Calculated properties

PBE predicts that rock salt chromium nitride (remark: not the ground state; doubtful) has a cell volume per atom of 9.1 Å^3/atom. Experiment gives it a volume of 8.92 Å³/atom (diffraction).
r2SCAN predicts that Hf3O10Ti2 (I4/mmm) has an electron effective mass m* of 2.13 m_0.